Simulation summary

Compound	Symmetry	Functional	Calculated E_gap [eV]	experiment
monoclinic CeMgZr₃N₆	P2₁/m, No. 11	r²SCAN	0.4	-
LiAl2Te4	P-3m1	r²SCAN+rVV10	0.0	-
GeSe2	Fd-3m	HSE	0.0	GeSe2 (amorphous): optical gap 2.1 eV (298 K)
orthorhombic CsYMgTe₃	Cmcm, No. 63	HSE	2.4	-
monoclinic Cd₂In₂Se₅	Pm, No. 6	HSE	1.2	-
monoclinic ordered KTa₀.₅Nb₀.₅O₃	Cm, No. 8	HSE	3.7	KTa0.5Nb0.5O3 (alloy): band gap 3.6 eV
rhombohedral RbPaSb₂	R3̄m, No. 166	r²SCAN+rVV10	1.0	-
kurnakovite (MgB₃O₃(OH)₅·5H₂O)	-	HSE	7.1	-
Rb2AgVTe4	Fddd	HSE	1.0	-
rhombohedral In₂SiB₆O₁₂	R3̄, No. 148	HSE	4.6	-
BiCuCl4	P4122	r²SCAN	1.7	-
alpha-Y₂TiO₅	-	an optimally tuned hybrid with spin-orbit coupling	6.1	-
Cs2MgTe2	P42/mcm	HSE	3.0	-
orthorhombic MgZr₂O₅	Cmcm, No. 63	HSE	6.0	-
monoclinic Ni₂Cr₃O₁₂	P2₁/c, No. 14	HSE	2.0	-
triclinic ordered NbSe₁.₅S₁.₅	P1̄, No. 2	HSE	0.7	-
tetragonal Ba₄Lu₃HO₇I₂	I4mm, No. 107	HSEsol	5.0	-
rhombohedral Ba₃ZnO₄	R3̄c, No. 167	evGW0	4.1	-
orthorhombic InHfF₅	Cmcm, No. 63	HSEsol	2.7	-
wurtzstannite Cu₂ZnGeS₄	-	HSE	1.8	band gap 2.14 eV (wurtz-stannite, indirect, E parallel to b, extrapolated to 0 K, polarised optical absorption)
trigonal SnSeS	P3m1, No. 156	HSE	1.7	SnSeS (alloy, P-3m1): band gap 1.59 eV (nanostructure, diffuse reflectance)
ZnGa14GeN16	P-4m2	HSEsol	1.8	-
MnP-type NiSi	Pnma, No. 62	GGA-PBEsol	0.0	band gap 0 eV (metallic, no gap)
hexagonal SrGe₂	P6₃mc, No. 186	r²SCAN+rVV10	0.0	-